DFT results

Ni3TeO6 (trinickel tellurate) in #146 / r2SCAN meta-GGA / E_form: -1.18 eV atom⁻¹ [measured: formation enthalpy -1265 kJ/mol (powder, 298 K, transpiration vapour pressure)]